DFT results

crystal; symmetry; system; method; remark; result; measured
Ti3S4; P63/m; -; DFT-r2SCAN; -; formation energy -1.66 eV/atom; -
beryllium tungstate; Pm-3n; -; DFT-r2SCAN; -; volume 23.4 Å³/atom; -
WIn6O12(0001) slab; R-3; -; DFT-r2SCAN; -; ionization energy 7.12 eV; -
PtPdSe2; P21/c; neutral Se vacancy defect (Vac_Se), Se-rich; DFT-r2SCAN; -; formation energy 3.28 eV; -
In4Ti9C6; R-3m; -; DFT-r2SCAN; -; formation energy -0.82 eV/atom; -
GaMgAgSe3(51-2) slab; Cm; -; r2SCAN+rVV10; -; surface energy 0.52 J/m2; -
Zn4Co4La7LiNaB4; I4mm; -; r2SCAN+rVV10; -; "density 5.87 g/cm³; energy above competing phases 15 meV/atom; cohesive energy 4.33 eV/atom; states at Fermi level 0.66 per eV per atom"; -
SbS; I41/a; -; r2SCAN+rVV10; -; volume 36.2 Å³/atom; -
α-gallium oxyhydroxide(100) slab; Pnma; -; DFT-r2SCAN; on (100), nearest to Ga and O; "barrier to splitting gaseous H2 in r2SCAN 1.25 eV; barrier to splitting adsorbed H2 in r2SCAN 1.32 eV; transition-state energy for splitting H2 in r2SCAN 1.25 eV"; -
Hf2Sc6Mg3Te16; P-3m1; -; DFT-HSE06; -; "computed least direct gap 1.22 eV; computed band gap with spin-orbit coupling 0.82 eV"; -
LuPtSn; F-43m; -; DFT-r2SCAN; -; "shear modulus 40 GPa; Young's modulus 106 GPa"; -
Pr7AuV4O16(AsO4)4; I-42m; -; DFT-HSE06; 4f levels left out; computed band gap 2.86 eV; -
CrV3Ti2B2C4; Amm2; -; DFT-r2SCAN; -; computed band gap 0.00 eV; -
SrCaO4; P21/c; -; the study of doping limits (r2SCAN, against HSE06's band edges); -; "p-type doping limit above the valence-band top -0.23 eV; n-type doping limit below the conduction-band bottom 3.00 eV"; -
Mn3H13P7O17; P1; -; r2SCAN+U+rVV10; -; formation energy -1.53 eV/atom; -
barium pyrovanadate; P-1; -; DD-RSH-CAM with spin-orbit coupling; -; computed band gap 7.21 eV; band gap = 3.09 eV (powder, UV-visible absorption edge)